Calculated properties

With HISS, we obtain for SrNdPd2As2 [Imm2] a magnetic moment per atom of 0.50 μB/atom. Calculations on AlCo2Nb [P4/mmm, no. 123] with PET-OMat-S (machine-learned potential) yield an atomic volume of 12.9 A^3/atom. Calculations on Ag2CdCs2MgS4 [C222, no. 21] with LDA yield a calculated direct band gap of 2.175 eV. Calculations on NbRe [Cmmm, no. 65] with r2SCAN yield a crystallographic density Dx of 14.38 g/cc, a mean distance to the closest neighbouring atom of 2.749 angstrom, a cell length a of 3.178 angstrom, a b of 4.519 angstrom, a unit-cell edge length c of 4.487 angstrom and a Re-site bond length averaged over the 8 nearest neighbours of 2.756 angstrom. Experiment gives Nb0.5Re0.5 (alloy, σ, P42/mnm) a density of 14.4 g/cm³. Calculations on F6IrZn [R-3, no. 148] with SevenNet-0 (machine-learned potential) yield an atomic volume of 13.6 A^3/atom. With WC, we obtain for OSiSr3 [Pm-3m, no. 221] (on the lattice of Ca3SiO) an average DOS within approximately ±0.2 eV of the Fermi level of 0.042 states/eV per atom. Calculations on Co4NbTi5 [P4/mmm, no. 123] with PET-OMat-S (machine-learned potential) yield a c44 of 62.08 GPa, a Hill-averaged Poisson ratio of 0.351, a speed of sound (longitudinal, polycrystalline) of 5.666 km s⁻¹, a shear sound speed (polycrystalline) of 2.718 km s⁻¹ and a ΘD (elastic) of 376.5 K. With sX-LDA, we obtain for Ag4S2SiSnTe4 [Cm, no. 8] (+1.2% uniaxial strain along [010]) a calculated direct band gap of 0.867 eV. With PBEsol, we obtain for BGa4P5 [R3m, no. 160] (at 9 GPa) an electron effective mass of 0.41 m₀. Calculations on Pb4CdS3Se2 [R3m] with SevenNet-l3i5 (machine-learned potential) yield a c44 of 25.58 GPa, a Hill-averaged Poisson ratio of 0.319, a speed of sound (longitudinal, polycrystalline) of 3.104 km s⁻¹, a shear sound speed (polycrystalline) of 1.599 km s⁻¹ and a ΘD (elastic) of 177.9 K. With r²SCAN+rVV10, we obtain for AlN8ScY6 [P2/m, no. 10] an atomic volume of 13.4 A^3/atom. Calculations on BaBi4O8Sr [Cm, no. 8] with TASK (remark: doubtful) yield a directionally averaged hole effective mass (harmonic mean) of 1.536 m₀. Calculations on Mn3Pd5Pt2 [P4/mmm, no. 123] with PBEsol+DMFT yield a calculated Eg of 0.00 eV. Calculations on F2GeH2 [C2/m, no. 12] with HSE06 yield a calculated direct band gap of 4.950 eV. Calculations on Ba2BiO6Ta [Amm2, no. 38] with r2SCAN yield a calculated direct band gap of 1.191 eV. Measurements on Ba2BiO6Ta (R-3) find a band gap of 3.2 eV (film, 40 nm, optical absorption). Calculations on In2AlGaSe6 [P1] (+1.5% uniaxial strain along [001]) with BEEF-vdW yield a calculated direct band gap of 1.151 eV. With PBEsol+SOC, we obtain for TiVO4 [I-4m2] an average DOS within approximately ±0.2 eV of the Fermi level of 0.531 states/eV per atom, a maximum site-projected spin moment of 0.933 μ_B and a max. abs. orbital moment on a single atom of 0.049 μ_B. With BLYP+D3(BJ), we obtain for C8H8N2O2 [C2/c] an electron effective mass of 2.47 m₀. Calculations on PbV [P2_13, no. 198] with LDA yield a formation enthalpy of 0.44 eV/atom. With r2SCAN, we obtain for Al3B2NP4 [R3m, no. 160] an atomic volume of 14.7 A^3/atom. With r2SCAN, we obtain for Al3GaN3Sb [Cm, no. 8] a crystallographic density Dx of 4.123 g/cc, a mean distance to the closest neighbouring atom of 1.980 angstrom, a cell length a of 12.06 angstrom, a b of 3.158 angstrom, a unit-cell edge length c of 8.078 angstrom and an angle between the a and c axes of the conventional cell of 124.6 deg. With MACE-MPA-0+D3(BJ) (machine-learned potential), we obtain for CuPSSi [R3m, no. 160] an arithmetic mean of the Voigt and Reuss shear moduli of 27.08 GPa, an E_VRH of 74.20 GPa, a c11 of 127.4 GPa, a c12 of 72.74 GPa, a c13 of 73.72 GPa and a c33 of 167.5 GPa. Calculations on Mn5Pd [Pmmm, no. 47] with PBEsol yield a calculated Eg of 0.00 eV. With rVV10, we obtain for MoF6 [R-3] a calculated Eg of 3.95 eV.